Computed values

| Crystal | Space group | System | Method | Remark | Result | lab value |
|---|---|---|---|---|---|---|
| Rh8Ru | #139 | dilute Cu impurity | r2SCAN meta-GGA | - | dissolution energy of copper 0.37 eV; enthalpy of dissolution per Cu atom at saturation 0.37 eV; misfit volume of Cu -1.4 Å³; ΔH_sol(saturation) − ΔH_sol(elemental reference) 0.00 eV | - |
| Zr3Y4O12 | #1 | - | HSE06 hybrid DFT | - | net magnetization 0.00 Bohr magnetons per atom | - |
| CdSr2As2 | #36 | - | the study of doping limits (r2SCAN, against HSE06's band edges) | - | CBM energy minus n-type Fermi-level pinning energy -0.32 eV; EF − EV at the p-type doping limit -0.09 eV | - |
| Rb2In4O7 | P-31m | (10-10) surface | r2SCAN meta-GGA | - | E_surf 0.88 J m-2 | - |
| Cu3Se2S | #44 | - | r2SCAN+rVV10 | - | net magnetization 0.00 Bohr magnetons per atom | - |
| AlInZnO4 | #63 | - | HSE06 hybrid DFT | - | calculated bandgap energy 3.34 eV | - |
| Bi7LuGe6O24 | #146 | - | r2SCANh | - | cell volume per atom 15.1 Å3/atom | - |
| Sn2ZnMgAs4 | #82 | - | HSEsol | - | calculated bandgap energy 0.95 eV | - |
| CsSmGeSe4 | P212121 | - | HSEsol | 4f levels left out | calculated bandgap energy 2.56 eV | band gap 2.2 eV |
| (10-11) Al3AuHf2 surface | #166 | - | r2SCAN meta-GGA | - | hydrogen adsorption energy calculated with the r²SCAN functional -0.77 eV | - |
| MoSi31 | Cm | - | r2SCAN meta-GGA | - | cell volume per atom 20.3 Å3/atom | - |
| ScLa3O6 | #148 | - | DD-r2SCANH with spin-orbit coupling | - | Eg^dir − Eg (DD-r2SCANH) 0.00 eV | - |
| Na2BaMnV2O8 | P-3 | - | r2SCAN+U | - | cell volume per atom 13.7 Å3/atom | - |
| InHo2Se | #63 | - | r2SCAN meta-GGA | - | cell volume per atom 25.3 Å3/atom | - |
| LaAu2Al2 | P4/nmm | neutral Al vacancy | r2SCAN meta-GGA | - | total magnetic moment change ΔM upon vacancy formation 0.00 μ_B | - |
| MoGd2O6 | #142 | - | r2SCAN+U | - | cell volume per atom 13.4 Å3/atom | - |
| Bi2CdBa | #139 | - | r2SCAN+rVV10 | - | formation energy per atom -0.67 eV per atom | - |
| Hf2Zr2N3 | C2/m | (001) surface | r2SCAN meta-GGA | on (001), next to Hf and Zr | r²SCAN co-adsorption energy of adjacent H2O fragments -4.00 eV | - |
| Ba2Sb3 | P21/c | - | DD-r2SCANH with spin-orbit coupling | - | Eg^dir − Eg (DD-r2SCANH) 0.19 eV | - |
| Hf3GeN | Cmcm | - | r2SCAN, at 300 K with vibrations | - | phonon-corrected volume V at 300 K from the r2SCAN meta-GGA 16.25 Å3/atom | - |
| BiCuPdSe3 | P212121 | - | r2SCAN meta-GGA | - | formation energy per atom -0.37 eV per atom | - |
| HfCuRbS3 | #63 | - | r2SCAN, without spin-orbit coupling, over all directions | - | effective mass of electrons 0.77 m₀ | - |
| (114) Al11Ti5 surface | #99 | - | RPBE | - | E_ads(N) from RPBE -1.78 eV | - |
| ZrHf3N | #31 | - | r2SCAN meta-GGA | - | cell volume per atom 18.7 Å3/atom | - |
| (103) Rh2ZrSi2 surface | #139 | - | r2SCAN meta-GGA | - | WF 4.57 eV | - |
| (01-11) Be2Pt3 surface | #164 | - | r2SCAN meta-GGA | - | WF 4.90 eV | - |
| pyrite-type magnesium ditelluride | - | - | G0W0 with spin-orbit coupling | - | calculated bandgap energy 2.10 eV | - |
| (10-11) SrAs2O6 surface | #162 | - | r2SCAN meta-GGA | - | valence band maximum below the vacuum level 7.16 eV | - |
| Na2Mg3SnS6 | C2/m | - | HSE06 hybrid DFT | - | net magnetization 0.00 Bohr magnetons per atom | - |
| HfSiAs | #129 | - | r2SCAN meta-GGA | - | formation energy per atom -0.75 eV per atom | - |
| Ir2InO6 | #11 | interstitial magnesium | r2SCAN meta-GGA | - | excess volume of the cell with one added Mg atom over the pristine cell 8.5 Å³; ΔM_tot of the cell on adding one Mg atom 0.66 μ_B | - |
| (001) Al2TeS5 surface | #1 | - | r2SCAN+rVV10 | may be polar | E_surf 0.41 J m-2 | - |